Calculated properties

crystal	space group	case	method	remark	result	measured
HfSn2PtS8	P2/m	-	rev-vdW-DF2	doubtful	m_e* 0.61 m_0	-
monoclinic PbSnSeTe	#10	-	r2SCAN	-	calculated density 7.095 g/cm3; mean NN distance 3.129 Å; a-axis lattice constant 7.706 Å; cell length b 4.446 Å; c-axis length 7.715 Å; conventional unit cell angle β 109.5 deg	-
orthorhombic copper silver molybdenum telluride (CuAg3Mo2Te8)	#22	biaxial ε_∥ = -1%, (010) plane	r2SCAN+rVV10	-	longest Ag bond length in the first coordination shell 3.008 Å; (010) out-of-plane strain 0.631 %	-
CsCrTe2	R3m	at 0.5 GPa	LDA	-	net magnetization 0.75 Bohr magnetons per atom	-
tetragonal La3Pt2N3P2	#139	-	MACE-MPA-0 (machine-learned potential)	-	mean atomic volume 16.9 Å³ per atom	-
orthorhombic MnFe8Pd2Ni intermetallic	#25	+2.4% strain along [001], no Poisson relaxation	PBEsol	doubtful	net magnetization 1.38 Bohr magnetons per atom	-
UFe6Ge6	P6/mmm	-	PBEsol+SOC	-	DOS within ~0.4 eV of E_F 1.296 states/eV per atom; largest atomic spin magnetic moment 1.394 μB; maximum absolute m_orb over all atomic sites 0.435 μB	-
monoclinic tin rhenium sulfide (SnReS4)	#12	-	LDA+SOC	-	DOS within ~0.2 eV of E_F 0.801 states/eV per atom; largest atomic spin magnetic moment 0.238 μB; maximum absolute m_orb over all atomic sites 0.015 μB	-
tetragonal rubidium silver carbide (RbAgC2)	#131	-	r2SCAN	-	lowest zone-centre optic mode frequency (negative when imaginary) 28.73 1/cm	-
rhombohedral cesium manganese fluoride (CsMnF6)	#166	-	AM05+SOC	doubtful: the average over energy may be far from the value at the Fermi level itself, and can even change the other way	DOS within ~0.2 eV of E_F 0.930 states/eV per atom	-
monoclinic C4H4FN3O	#14	under an applied pressure of 4 GPa	SCAN	-	m_e* 3.01 m_0	-
body-centered cubic argon	-	-	HSE06+D3	doubtful	harmonic mean of the directional hole effective masses 3.574 m_0	-
orthorhombic ordered Ba0.25Ca0.75S	#65	-	BLYP	-	incompressibility 49 GPa	-
orthorhombic barium metaniobate	#51	+2.4% biaxial strain parallel to (001), zero out-of-plane strain	PBEsol	-	theoretical band gap 1.82 eV	unstrained BaNb2O6 (C2221): band gap 3.77 eV (powder, diffuse reflectance)
orthorhombic carbon bisulfide	#64	-	LDA	doubtful: it relaxed to a cell whose proportions differ from the given one's by over 8%	theoretical band gap 2.28 eV	-
Rh3Zn2As	P-3m1	-	PBEsol+SOC	-	DOS within ~0.2 eV of E_F 0.398 states/eV per atom	-
Hf3S	P6322	-	LDA	-	heat of formation -0.80 eV/atom	-
trigonal Hf2TaS5Te	#156	biaxial ε_∥ = +1.6%, (0001) plane	r2SCAN+D3(BJ)	-	(0001) out-of-plane strain -0.840 %	-
ZrMn6GaPb5	P-6m2	-	SevenNet-0 (machine-learned potential)	not the ground state	lowest zone-centre optic mode frequency (negative when imaginary) 25.61 1/cm	-
monoclinic potassium silver chloride (KAgCl3)	#15	-	r2SCAN	-	smallest separation between any silver atom and another atom 2.366 Å	-
tetragonal BiInOS2	#129	-	r2SCAN+D3(BJ)	-	heat of formation -0.98 eV/atom	-
Hf4C2TeSe	P-6m2	-	rVV10	doubtful: it includes the strain energy of another functional's geometry	heat of formation -0.93 eV/atom	-
monoclinic La2Hf2SiO9	#12	-	evGW@r2SCAN	-	theoretical minimum direct energy gap 7.572 eV	-
tetragonal Ta2MoWCo8 intermetallic	#115	-	r2SCAN	doubtful: a missing or small moment may come from starting with too little spin, or none	heat of formation 0.08 eV/atom	-
orthorhombic ordered Sn0.25Ge0.75Te	#47	-	PET-OMAD-S (machine-learned potential)	-	heat of formation -0.13 eV/atom	-
trigonal tin platinum sulfide (Sn2PtS6)	#164	-	PET-OMat-S+D3(BJ) (machine-learned potential)	-	lowest zone-centre optic mode frequency (negative when imaginary) 28.93 1/cm	-
rhombohedral Mg4PdZn2 intermetallic	#166	-	PET-OMat-S (machine-learned potential)	-	incompressibility 51 GPa	-
tetragonal potassium tin telluride (KSnTe2)	#140	-	HSE06	-	theoretical band gap 0.00 eV	-
B5N4P	I-4m2	-	PBEsol	-	theoretical minimum direct energy gap 1.161 eV	-
cubic Laves phase YCo2	#227	-	rev-vdW-DF2	-	DOS within ~0.2 eV of E_F 1.340 states/eV per atom; spin polarisation near the Fermi level -31.12 %; largest atomic spin magnetic moment 0.811 μB	-
monoclinic Ba4Sn2SO7	#12	-	PBEsol	-	Hill shear modulus 38.93 GPa; E_Hill 101.3 GPa; isotropic Poisson ratio (VRH) 0.301; polycrystalline longitudinal sound velocity 4.728 km s⁻¹; polycrystalline transverse sound velocity 2.521 km s⁻¹	-
GaSe	I4/mmm	-	LDA	-	mean atomic volume 19.5 Å³ per atom	GaSe (P63/mmc): volume 24.13 Å³/atom (diffraction)